DFT results

InGaO3 (R3c), +4.5% uniaxial strain along [0001], other dimensions held; HSE06@PBE; calculated min. direct gap 2.978 eV; vs experiment: unstrained InGaO3 (β-Ga2O3 type, C2/m): band gap 3.3 eV (approximate)
ordered In<sub>0.5</sub>Ga<sub>0.5</sub>Se (P-6m2); PBE+D3(BJ); cell volume per atom 27 A^3/atom
SnCuAg (P3m1), on the lattice of AgCuAl; LDA; DOS near E<sub>F</sub> (about ±0.2 eV) 0.231 states/eV per atom
ordered Mg<sub>0.5</sub>Zn<sub>0.5</sub>O (I-42d), -1% biaxial strain in the (100) plane; rigid-ion Morse (force field); cell volume per atom 12 A^3/atom
NbTiO<sub>4</sub> (Pca2<sub>1</sub>); PBE; lattice constant a 9.427 Å; unit-cell edge length b 5.328 Å; c-axis length 5.625 Å; density ρ 4.814 g cm⁻³; mean nearest-neighbour distance 1.941 Å; shortest Ti–X distance (X in the first shell) 1.923 Å
Ba (Im-3m); PET-MAD-S 1.6 (machine-learned potential); G<sub>H</sub> 6.54 GPa; isotropic Young's modulus in the Voigt–Reuss–Hill (VRH) scheme 15.69 GPa; C<sub>11</sub> 14.11 GPa; C<sub>12</sub> 6.02 GPa; C<sub>44</sub> 9.02 GPa; polycrystalline Poisson's ratio ν (Hill average) 0.200; vs experiment: shear modulus 5 GPa, Young's modulus 12.8 GPa (bcc), C11 12.6 GPa (single crystal), C12 8 GPa (single crystal), C44 9.5 GPa (300 K, inelastic neutron scattering), Poisson's ratio 0.276 (bcc (A2))
ordered Cd<sub>0.25</sub>Hg<sub>0.25</sub>Zn<sub>0.5</sub>S (Cm), -3.6% biaxial strain in the (010) plane; Stillinger-Weber (force field); strain energy per atom 27.11 meV/atom; average in-plane normal stress (+ tensile, − compressive) -5.502 GPa
NiO (P63mc), on the lattice of ZnO; r²SCAN; DOS near E<sub>F</sub> (about ±0.2 eV) 0.729 states/eV per atom; mean magnitude of the group velocity on the Fermi surface 2.051 10⁵ m/s; spin polarization near the Fermi level -99.99 %; largest local magnetic moment (spin contribution) 1.621 μB; vs experiment: unstrained NiO (Fm-3m): ordered moment 2 μB (for Ni, bulk)
SnNbS<sub>2</sub>Se<sub>2</sub> (P3m1); rev-vdW-DF2; DOS near E<sub>F</sub> (about ±0.2 eV) 0.545 states/eV per atom
NiCoFe<sub>3</sub> (R3m), at 1.5 GPa; PBEsol; cell volume per atom 11 A^3/atom
CoCdO<sub>2</sub> (P-4m2); PBE (remark: not the ground state); C<sub>12</sub> 107.2 GPa; C<sub>13</sub> 113.0 GPa; C<sub>33</sub> 107.5 GPa; C<sub>44</sub> 19.34 GPa; largest local magnetic moment (spin contribution) 2.590 μB; polycrystalline Poisson's ratio ν (Hill average) 0.439
ordered Mg<sub>0.25</sub>Zn<sub>0.75</sub>O (Pmm2), +1.6% uniaxial strain along [100]; r²SCAN; strain energy per atom 1.000 meV/atom; uniaxial stress σ (positive in tension) 1.727 GPa